DFT results

| Crystal | Space group | Case | experiment | Functional | Remark | Calculated widest gap near the Fermi level [eV] | Calculated gap between filled and empty levels [eV] |
|---|---|---|---|---|---|---|---|
| MgCdSi2As4 | I-4 | Te substituting for As, 1 in 20 | - | optB88-vdW | - | 0.969 | 0.000 |
| Cs₂AgAlCl₆ | Fm-3m | - | - | hybrid DFT (HSE06) | - | 3.675 | 3.675 |
| GaAlO₃ | R32 | fluorine replacing oxygen (F(O)) (site 2 of 2), F doping level: 8.33% | GaAlO3 (alloy, R-3c): band gap 6.45 eV (film, XPS energy-loss onset) | DFT (r2SCAN) | - | 3.995 | 0.000 |
| NaSi₂N₃ | Cm | - | - | DFT (PBEsol) | doubtful: it relaxed to a cell whose proportions differ from the given one's by over 8% | 4.221 | 4.221 |